Ag2AsO3F (C2/c)
functional: PBEsol
isotropic shear modulus μ (Hill approximation): 8.45 GPa
Young's modulus (Voigt–Reuss–Hill average): 23.92 GPa

AlInN4Sc2 (No. 8)
functional: PBEsol
formation enthalpy: -1.22 eV/atom

C2PbSi (No. 160)
functional: SevenNet-l3i5 (machine-learned potential)
cell volume per atom: 14.1 Å^3/atom

Pt2Se6Sn (No. 164), uniaxial strain ∥ [0001]: +3%, transverse dimensions constant
functional: r2SCAN
calculated band-gap energy: 0.00 eV

GeHfO8SnZr (No. 6), -1.5% [001] uniaxial strain
functional: HSE06@PBE
calculated band-gap energy: 3.89 eV

wurtzite GaP (P63mc)
functional: GW (G0W0 from PBE)
calculated lowest direct band-gap energy E_dir: 2.017 eV
expt.: GaP (P63mc): band gap = 2.19 eV (nanostructure, film, 10 K, photoluminescence excitation)

Ba5O15Ti4V (No. 65)
functional: r2SCAN
largest on-site spin moment: 1.000 μ_B

NaNiO4V (No. 63)
functional: rev-vdW-DF2
largest on-site spin moment: 1.511 μ_B

Al4CoMnNi4 (No. 99)
functional: PBEsol
remark: doubtful: it includes the strain energy of another functional's geometry
formation enthalpy: -0.50 eV/atom

TeCrO6 (Pm)
functional: PET-OMAD-S+D3(BJ) (machine-learned potential)
isotropic shear modulus μ (Hill approximation): 19.54 GPa
Young's modulus (Voigt–Reuss–Hill average): 50.27 GPa
ν (Hill average): 0.286

In2NP (No. 160)
functional: LDA
cell volume per atom: 19.8 Å^3/atom

WTaSe3Te (P3m1), -2.4% biaxial strain in the (0001) plane
functional: rev-vdW-DF2
cell parameter a: 3.351 Å
c lattice constant: 13.33 Å
D_calc: 9.342 g/cm³
average nearest-neighbor distance: 2.595 Å
shortest bond length from Se to its first coordination sphere: 2.546 Å
longest Se bond length in the first coordination shell: 2.589 Å

AsGa2P2Sc (No. 187)
functional: LDA
electronic density of states near the Fermi level (within about 0.2 eV): 0.152 states/eV per atom

Li2NiO4Zr (No. 12), -0.8% [010] uniaxial strain
functional: MACE-MPA-0 (machine-learned potential)
E_strained − E_unstrained: 0.407 meV/atom
tension-positive uniaxial stress: -1.599 GPa

LaSc2S4I (P4/mmm), -2% uniaxial strain along [100]
functional: MS2
calculated lowest direct band-gap energy E_dir: 0.986 eV

Cr3Se6Ti (No. 146)
functional: PBEsol
D_calc: 6.042 g/cm³
average nearest-neighbor distance: 2.468 Å
cell parameter a: 6.167 Å
c lattice constant: 16.97 Å
mean distance between the selenium site and the 4 closest atoms: 2.492 Å

Li2O3W (No. 15)
functional: PET-OMat-S (machine-learned potential)
remark: doubtful: it relaxed to a cell whose proportions differ from the given one's by over 8%
isotropic shear modulus μ (Hill approximation): 55.77 GPa
Young's modulus (Voigt–Reuss–Hill average): 140.9 GPa
ν (Hill average): 0.263
polycrystalline longitudinal sound velocity: 5.051 km/s
transverse elastic wave velocity in the polycrystal: 2.865 km/s
elastic Debye temperature θD: 440.1 K

2H-zinc monosulfide, starting from the wurtzite structure
functional: GLLB-SC
calculated band-gap energy: 3.85 eV
expt.: band gap = 3.91 eV (2H, 2 K, gap at Gamma)

SiTi (No. 119)
functional: PBE
electronic density of states near the Fermi level (within about 0.2 eV): 0.405 states/eV per atom
average vF: 4.016 10⁵ m/s

aluminium antimonide (No. 205)
functional: PBEsol
ΔE relative to the WZ phase: 81.93 meV/atom

Al4As3B4N4P (No. 187), under biaxial strain of +4.5% in the (0001) plane
functional: r²SCAN+D3(BJ)-ATM
remark: without LO-TO splitting
maximum zone-center phonon frequency (no LO-TO splitting): 858 cm-1

Ba2P2Pb (No. 36)
functional: PET-OMat-S (machine-learned potential)
isotropic shear modulus μ (Hill approximation): 13.93 GPa
Young's modulus (Voigt–Reuss–Hill average): 36.31 GPa
ν (Hill average): 0.303
polycrystalline longitudinal sound velocity: 3.007 km/s
transverse elastic wave velocity in the polycrystal: 1.597 km/s
elastic Debye temperature θD: 165.6 K

AgCo (No. 166), antiferromagnetic order between adjacent (0001) planes
functional: WC
electronic density of states near the Fermi level (within about 0.4 eV): 1.192 states/eV per atom
largest on-site spin moment: 1.771 μ_B
ΔE vs. the FM-initialized calculation: 30.96 meV per Co atom

BaZrO3 (I4/mcm)
functional: WC
remark: doubtful
directionally averaged hole effective mass (harmonic mean): 1.276 m_0

Pt3ReSSe7 (No. 156)
functional: rev-vdW-DF2
D_calc: 9.130 g/cm³
average nearest-neighbor distance: 2.506 Å
cell parameter a: 3.721 Å
c lattice constant: 20.58 Å
mean distance between the rhenium site and the 6 closest atoms: 2.495 Å

HfO6PbSr2 (No. 87)
functional: PBE
remark: doubtful: it includes the strain energy of another functional's geometry
formation enthalpy: -2.51 eV/atom

boron nitride (No. 42), under biaxial strain of +2.4% in the (010) plane
functional: r²SCAN+rVV10
cell volume per atom: 9.3 Å^3/atom
expt.: unstrained BN (F-43m): volume = 5.91 Å³/atom (diffraction)

AlBN2 (P3m1)
functional: r2SCAN
CBM effective mass: 0.49 m_0

Ag5I2PS4 (No. 38)
functional: revPBE+D3(BJ)
CBM effective mass: 0.20 m_0

BiTiO3 (R3m)
functional: SevenNet-l3i5 (machine-learned potential)
isotropic shear modulus μ (Hill approximation): 38.63 GPa
Young's modulus (Voigt–Reuss–Hill average): 100.8 GPa
C11: 154.5 GPa
C12: 80.10 GPa
C13: 55.30 GPa
C33: 106.1 GPa

ordered Cd0.6Hg0.4Se (No. 119), under biaxial strain of -3.6% in the (110) plane
functional: Stillinger-Weber (force field)
E_strained − E_unstrained: 19.55 meV/atom
avg. in-plane stress (+ = tension): -3.225 GPa

Au3Ni5 (No. 139), under biaxial strain of -3% in the (110) plane
functional: PBE
cell volume per atom: 13.3 Å^3/atom